InGaAlN3 (P3m1) was studied in rSCAN, where its calculated bandgap equals 1.2 eV.

As measured, unstrained MnGa2Se4 (I-4) has a band gap of 2.5 eV (single crystal, 298 K, optical absorption edge). Within B3LYP, MnGa2Se4 (I-4) (-3.6% equibiaxial strain in (001)) (remark: doubtful: the step to a band edge, which was taken from another method's bands, may not hold here) is found to have a calculated bandgap of 2.4 eV.

CsNaHgO2 (I4mm) was studied in HSE06, where its calculated bandgap equals 3.1 eV.

Within HSE06, Ti3Ni (P4/mmm) is found to have a calculated bandgap of 0.0 eV.